DFT results

| formula | space group | system | measured | theory | remark | result |
|---|---|---|---|---|---|---|
| trigonal Li3AlGa2O6 | P-31m | - | - | hybrid DFT (HSE06) | - | calculated minimum direct band gap 6.724 eV; harmonic mean of the directional hole effective masses 1.160 mₑ |
| orthorhombic PdTe2 | Pnnm | - | PdTe2 (CdI2 type, P-3m1): resistivity = 60 μΩ cm (ceramic, 300 K, electrical resistivity) | DFT (PBEsol) | - | bulk resistivity at room temperature 47.8 μΩ-cm |
| triclinic CdZrPbO5 | P-1 | - | - | SevenNet-0 (machine-learned potential) | without LO-TO splitting | maximum zone-center phonon frequency (no LO-TO splitting) 641 1/cm |
| hexagonal CdSc4C2S | P-6m2 | - | - | DFT-LDA | - | average DOS within approximately ±0.2 eV of the Fermi level 0.641 states/eV per atom |
| Na2MoBr6 | R-3 | -1.5% uniaxial strain along [11-20] | - | hybrid DFT (HSE06) | doubtful | calculated E_g 1.12 eV |
| ZrO2 | P42/nmc | -2% uniaxial strain along [001] | ZrO2 (tetragonal, P42/nmc): smallest direct gap = 5.87 eV (film, nanostructure, 5 nm layers in Al2O3 nanolaminate, Al2O3 absorption subtracted, optical transmission and reflection) | GLLB-SC | - | calculated minimum direct band gap 7.051 eV |
| tetragonal SrMgAgSn2 | I-4m2 | - | - | hybrid DFT (HSE06) | - | calculated E_g 0.00 eV |
| tetragonal Ag2CuSn | P4/mmm | - | - | HISS+SOC | - | volume per atom 17.7 Å^3/atom |
| orthorhombic IrNi | Pmmn | - | - | DFT (r2SCAN) | - | electron-phonon mass enhancement parameter λ 0.288; electron MFP at 300 K 6.444 nm |
| trigonal SrInGeH | P3m1 | - | - | HISS | - | calculated E_g 1.12 eV |
| rhombohedral HgBe2S2Se | R3m | - | - | PET-OMAD-S (machine-learned potential) | - | Hill-averaged shear modulus G_H 32.02 GPa; Hill Young's modulus E_H 83.18 GPa; single-crystal elastic constant C11 95.13 GPa; single-crystal elastic constant C12 42.58 GPa; single-crystal elastic constant C13 47.95 GPa; single-crystal elastic constant C33 180.6 GPa |
| cubic BaZrO3 | Pm-3m | +2% uniaxial strain along [001], other dimensions held | - | G0W0+BSE | - | index of refraction n at a wavelength of 589 nm accounting for electron-hole attraction 2.241 |
| gamma-GaSe | R3m | -2% uniaxial strain along [1-100] | unstrained GaSe (R3m): band gap = 2.0 eV | HSE06+D3 | - | calculated E_g 2.00 eV |
| orthorhombic LiAuO2 | Cmcm | - | - | DFT (PBEsol) | without LO-TO splitting | maximum zone-center phonon frequency (no LO-TO splitting) 601 1/cm |
| monoclinic Cu2Ga2SeS3 | C2 | - | - | vdW-DF3-opt2 | doubtful: it includes the strain energy of another functional's geometry | formation energy -0.61 eV per atom |
| Ag2NiO2 | R-3m | - | - | hybrid DFT (HSE06) | doubtful: it relaxed to a cell whose proportions differ from the given one's by over 8% | net spin moment 0.26 Bohr magnetons per atom |
| orthorhombic Hf2CrN | Immm | on the lattice of Hf2TiN | - | PET-OMat-S (machine-learned potential) | - | lowest zone-center optical phonon frequency (negative if imaginary) 94.02 1/cm |
| trigonal LiYTe2 | P-3m1 | - | - | DFT (PBEsol) | - | calculated E_g 0.71 eV |
| hexagonal NaBaAs | P6_3/mmc | - | - | PET-OMat-S (machine-learned potential) | - | single-crystal elastic constant C11 34.30 GPa; single-crystal elastic constant C12 44.45 GPa; single-crystal elastic constant C13 10.67 GPa; single-crystal elastic constant C33 62.28 GPa; single-crystal elastic constant C44 18.01 GPa |
| trigonal In6N5P | P31m | - | - | hybrid DFT (HSE06) | doubtful: it includes the strain energy of another functional's geometry | formation energy 0.07 eV per atom |
| cubic ScPdNi4 | F-43m | +1.5% uniaxial strain along [110] | - | SevenNet-0 (machine-learned potential) | without LO-TO splitting | maximum zone-center phonon frequency (no LO-TO splitting) 332 1/cm |
| monoclinic MgZn2Hg3Se4Te2 | Cm | - | - | DFT (PBEsol) | - | isotropic aggregate V_S 1.607 km s⁻¹; Debye temperature derived from elastic moduli 177.3 K |
| rhombohedral Y2TeH4 | R-3m | - | - | mBEEF | doubtful | harmonic mean of the directional hole effective masses 0.171 mₑ |
| orthorhombic Sc2ZrMg | Pmmm | - | - | DFT (r2SCAN) | - | volume per atom 23.8 Å^3/atom |
| orthorhombic MgGe2O5 | Cmcm | - | - | DFT-LDA | - | formation energy -2.15 eV per atom |
| CdIn4P4Se | R3m | on the lattice of CdGa4P4Se | - | r²SCAN+D3(BJ) | - | calculated E_g 1.58 eV |
| tetragonal RbKNa2S2 | P4mm | - | - | r²SCAN+D3(BJ)-ATM | - | calculated E_g 3.09 eV |
| hexagonal Ba3Si5 | P-62m | - | - | r²SCAN+D3(BJ) | - | formation energy -0.46 eV per atom |
| tetragonal Hf3ZrC2N2 | P4mm | on the lattice of Hf3TiC2N2 | - | DFT (r2SCAN) | - | phonon-induced electrical resistivity parallel to the basal plane at 300 K 9.227 μΩ-cm; phonon-limited resistivity along the c axis at 300 K 23.10 μΩ-cm; electron-phonon mass enhancement parameter λ 0.363; electron MFP at 300 K 13.16 nm |
| NaBiHf2O6 | Imm2 | -1% uniaxial strain along [001] | - | vdW-DF3-opt1 | - | volume per atom 13.1 Å^3/atom |
| orthorhombic PF3 | Ama2 | at 1 GPa | - | rVV10 | - | volume per atom 15.3 Å^3/atom |
| monoclinic PbO2 | C2/m | - | PbO2 (P42/mnm): volume = 13.88 Å³/atom (diffraction) | PET-MAD-S 1.6 (machine-learned potential) | - | volume per atom 14.6 Å^3/atom |